HSE06 run on Pb2Si3C5 in P3m1, on the lattice of Sn2Si3C5 finished: theoretical direct band gap = 1.275 eV
r²SCAN run on Cu2InAlO4 in P-31m (remark: doubtful: it includes the strain energy of another functional's geometry) finished: E_form = -1.78 eV per atom
PBEsol run on Sn₄Ru₆YLa in P6/mmm finished: E_form = -0.13 eV per atom
r²SCAN run on orthorhombic WB, at 10 gigapascals finished: density of electronic states g(E) within roughly 0.2 eV on either side of the Fermi level = 0.360 states/eV per atom, mean Fermi velocity ⟨vF⟩ = 7.230 10⁵ m/s, m.p. = 3043 K [experiment: WB (Cmcm) at ambient pressure: melting point = 2938 K (polycrystal, Pirani technique under helium)]
PBEsol run on Si₂GeO₆ in C222, +0.75% biaxial strain parallel to (001) finished: strain energy per atom = 0.477 meV/atom, half-trace of the in-plane stress tensor (compression negative) = 0.863 GPa
PBE+D3(BJ) run on MoTiS₃Se in P3m1, uniaxial strain ε = -1% along [11-20] finished: a = 3.248 Å, c = 12.09 Å, D_calc = 4.825 g/cc, mean nearest-neighbour distance = 2.423 Å, shortest Se–neighbor distance in the first coordination shell = 2.542 Å, longest Se bond length in the first coordination shell = 2.546 Å
PBE+D3 run on ordered In₀.₅Ga₀.₅Te, nanosheet (remark: doubtful) finished: valence band maximum below the vacuum level = 5.41 eV
r²SCAN run on O3-CrKO₂ (remark: not the ground state; without LO-TO splitting) finished: ω_max(Γ) = 561 1/cm
LDA run on LiPdSn2 in Fm-3m finished: V/N = 18.1 Å3/atom
RPBE run on cubic ZrN, -1.5% biaxial strain parallel to (001) finished: density of electronic states g(E) within roughly 0.2 eV on either side of the Fermi level = 0.339 states/eV per atom, mean Fermi velocity ⟨vF⟩ = 9.926 10⁵ m/s, strain energy per atom = 10.21 meV/atom, half-trace of the in-plane stress tensor (compression negative) = -9.206 GPa
PBEsol run on W₂TaCN₂ in Amm2 finished: density of electronic states g(E) within roughly 0.2 eV on either side of the Fermi level = 0.328 states/eV per atom
HSE06 run on HfSe₂, nanosheet finished: valence band maximum below the vacuum level = 5.95 eV